Computed values

Calculations on TiO2 [Fd-3m] (-2.4% biaxial strain in the (001) plane) with DFT (PBE) yield a calculated minimum vertical band gap of 3.332 eV. In experiments on unstrained TiO2 (anatase, I41/amd), the smallest direct gap is 3.5 eV.
With DFT (PBE), we obtain for InNaS [P4/mmm] (remark: without LO-TO splitting) a highest optical phonon frequency at Γ of 215 1/cm.
Calculations on InCuO [P-42m] with DFT (PBEsol) yield a calculated energy gap of 0.00 eV.
With DFT (PBEsol), we obtain for Lu2AgGa [P4/mmm] (at a pressure of 6 GPa) a density of states within about 0.2 eV of the Fermi energy of 0.512 states/eV per atom.
Calculations on 2H-gallium(II) sulfide (initially P63/mmc) with PBEsol+D3 yield a volume of 21.0 Å3/atom. As measured, GaS (P63/mmc) has a volume of 21.57 Å³/atom (diffraction).
Calculations on YGa2AlP4 [Pm] with DFT (PBEsol) yield a volume of 22.6 Å3/atom.
Calculations on NaLiCu2Se2 [Immm] with DFT (PBEsol) yield a calculated energy gap of 0.79 eV.
Calculations on Ag2Ni3SbO8 [R-3m] (at a pressure of 8 GPa) with DFT-LDA yield a density of states within about 0.4 eV of the Fermi energy of 0.444 states/eV per atom, a DOS spin polarization near E_F of 65.65 % and a largest atomic spin magnetic moment of 0.730 Bohr magnetons.
Calculations on ZrTi2N3 [I4/mmm] ((001) biaxial strain, ε = +1%) with DFT (PBE) yield a density of states within about 0.2 eV of the Fermi energy of 0.401 states/eV per atom, a strain energy per atom of 3.935 meV/atom and a half-trace of the in-plane stress tensor (compression negative) of 5.763 GPa.
With PBEsol+D3(BJ), we obtain for In2Al2As3Sb [Pm] an electron effective mass of 0.05 m0.
With DFT (r2SCAN), we obtain for Cr2O3 [R-3c] (-2% biaxial strain in the (10-10) plane) a largest atomic spin magnetic moment of 2.781 Bohr magnetons, a strain energy per atom of 9.832 meV/atom and a half-trace of the in-plane stress tensor (compression negative) of -7.865 GPa. When unstrained Cr2O3 (R-3c) is measured, the ordered moment is 2.8 μB (for Cr, 4.2 K).
Calculations on BaSrHf2O6 [P4/mmm] with LAK yield a volume of 14.4 Å3/atom.
With DFT (PBE), we obtain for orthorhombic barium metaplumbate ((001) biaxial strain, ε = +1.6%) (remark: doubtful) a strain energy per atom of 4.050 meV/atom.
Calculations on PbZnSe2 [R-3m] (at 1 GPa) with SCAN yield a calculated energy gap of 0.00 eV.
With DFT (PBE), we obtain for GeSi2O6 [C222] (-0.75% biaxial strain in the (001) plane) a calculated energy gap of 4.68 eV.
Calculations on Sr3Mg3N4 [P2/m] (cell parameters taken from Ca3Mg3N4) with DFT (PBE) yield a bulk modulus K of 112 GPa.
Calculations on a 2D sheet of GeBi2STe3 with DFT-LDA (remark: doubtful) yield an ionization energy of 4.69 eV.
Calculations on SiGe [P3m1] (+2.4% biaxial strain in the (0001) plane) with GFN1-xTB (tight binding) (remark: without LO-TO splitting) yield a highest optical phonon frequency at Γ of 390 1/cm. As measured, Si0.5Ge0.5 (diamond-type random alloy, Fd-3m) has a highest zone-centre phonon of 490 cm⁻¹ (film, 300 K, Raman scattering).
With DFT (r2SCAN), we obtain for CdZnTe2 [Cm] ((001) biaxial strain, ε = -1.5%) a unit-cell edge length a of 16.32 Å, a lattice constant b of 4.391 Å, a c-axis lattice parameter of 7.821 Å, a density ρ of 5.739 g cm⁻³, a mean nearest-neighbor separation of 2.689 Å and a minimum first-shell distance around Cd of 2.792 Å.
Calculations on CaO2 [I4/mmm] with optB88-vdW (remark: doubtful) yield a m_h* (harmonic average over directions) of 1.934 m0.
Calculations on gold (Au) [Fm-3m] (at a pressure of 12 GPa) with PBE+D3(BJ) yield a density of states within about 0.2 eV of the Fermi energy of 0.273 states/eV per atom and an avg. Fermi velocity v_F of 13.72 10⁵ m/s.
With PBE0, we obtain for Ge2SiC [P-6m2] (at a pressure of 6 GPa) a calculated energy gap of 0.00 eV.
With PET-OMAD-S (machine-learned potential), we obtain for TiAl2 [Cmmm] (-1.2% biaxial strain in the (001) plane) a volume of 15.3 Å3/atom. When unstrained TiAl2 (Cmmm) is measured, the volume is 16.09 Å³/atom (diffraction).
Calculations on lanthanum oxide (La2O3) [P6/mmm] (initially P-62m) with MACE-MPA-0 (machine-learned potential) yield a volume of 22.9 Å3/atom. In experiments on La2O3 (Ia-3), the volume is 18.62 Å³/atom (diffraction).
With GW (G0W0 from PBE), we obtain for 2H-lead iodide ((0001) biaxial strain, ε = -1.5%) a calculated minimum vertical band gap of 3.099 eV. Experiment gives unstrained PbI2 (P-3m1) a band gap of 2.5 eV (earlier measurements by other methods).
Calculations on MgZr2O5 [Cmcm] with LAK (remark: doubtful: it includes the strain energy of another functional's geometry) yield a formation energy per atom of -3.59 eV/atom.
With DFT-LDA, we obtain for HfTi3Si8 [C222] ((001) biaxial strain, ε = +2%) a volume of 14.5 Å3/atom.
Calculations on zinc telluride (ZnTe) [P6222] with DFT (PBEsol) yield a volume of 25.1 Å3/atom. In the lab, ZnTe (F-43m) shows a volume of 28.22 Å³/atom (diffraction).
With CHGNet 0.3.0+D3(BJ) (machine-learned potential), we obtain for GeSi3O8 [Pmmm] (-1.5% uniaxial deformation along [001], cell otherwise fixed) a strain energy per atom of 3.088 meV/atom and a uniaxial normal stress (compression negative) of -8.284 GPa.
Calculations on MnHgSe2 [Cm] with DFT (PBE) yield a minimum first-shell distance around Mn of 2.521 Å and a longest Mn bond length in the first coordination shell of 2.575 Å.
With DFT (PBE), we obtain for HgZn2SSe2 [Imm2] a unit-cell edge length a of 4.077 Å, a lattice constant b of 4.111 Å, a c-axis lattice parameter of 17.63 Å, a density ρ of 5.859 g cm⁻³ and a mean nearest-neighbor separation of 2.473 Å.
Calculations on SrAl2HfO6 [P4/mmm] with DFT (r2SCAN) yield a volume of 9.9 Å3/atom.